Computed values

MgCd3Hg2S6 (#156) (under uniaxial strain of +0.8% in the [11-20] direction) was studied in DFT-r2SCAN, where its E(ε) − E(0) equals 0.237 meV/atom and its axial stress under uniaxial loading (tensile positive) equals 0.376 GPa.
YCd2SbO6 (#146) was studied in DFT-HSE06 (remark: without LO-TO splitting), where its ω_max(Γ) equals 723 cm-1.
La3YAl8 (#156) was studied in PET-OMat-S (machine-learned potential), where its volume per atom equals 22.1 Å3/atom.
Within revTPSS, SrAg3Si2 (#191) is found to have a computed bandgap energy of 0.00 eV.
Re4S3Se5 (#156) (constrained to the W4S3Se5 lattice) was studied in r2SCAN+D3(BJ), where its magnetization M equals 0.30 μ_B/atom.
Within PET-OMat-S (machine-learned potential), Pb3ZnS4 (#123) is found to have a ΔH_f of -0.46 eV/atom.
Within DFT-r2SCAN, BaCu2O2 (I41/amd) is found to have a volume per atom of 16.5 Å3/atom. In the lab, it shows a volume of 16.48 Å³/atom (diffraction).
Ag4Hg (#71) was studied in PET-MAD-S 1.6 (machine-learned potential), where its volume per atom equals 18.3 Å3/atom.
Within DFT-r2SCAN, MoCoRh5Ga (#47) is found to have a crystal density of 11.41 g/cm3, an average distance from each atom to its closest neighbor of 2.644 Å, a cell length a of 3.728 Å, a b of 5.331 Å, a lattice constant c of 5.414 Å and an average distance d_avg from Rh to the 12 nearest atoms of 2.673 Å.
Ag2CdSiS3Se (#8) was studied in DFT (LDA), where its volume per atom equals 21.7 Å3/atom.
Within DFT-r2SCAN, Rb2PdHg2Cl8 (#12) (under +0.75% shear between [010] and [001]) is found to have a lowest zone-center optical phonon frequency (negative if imaginary) of 19.60 cm-1, an average electronic part of the relative permittivity of 3.194 and a n_∞ (orientational average) of 1.787.
Within DFT-r2SCAN, Sc2BiS (#12) is found to have a computed bandgap energy of 0.00 eV.
Within DFT-PBEsol, CaMg2Sb2 (#164) is found to have an arithmetic mean of the Voigt and Reuss shear moduli of 27.45 GPa, a Young's modulus (Voigt–Reuss–Hill average) of 67.82 GPa, an elastic constant C11 of 82.69 GPa, an elastic constant C12 of 29.70 GPa and an elastic constant C13 of 23.19 GPa.
Within DFT-PBEsol, Sc3Y2GaN6 (#187) is found to have a bulk elastic modulus of 152 GPa.
Ti2PdAu3 (#99) was studied in DFT-PBEsol, where its volume per atom equals 16.0 Å3/atom.
Within DFT-r2SCAN, CoSc3N (#221) (remark: doubtful) is found to have a magnetization M of 0.12 μ_B/atom.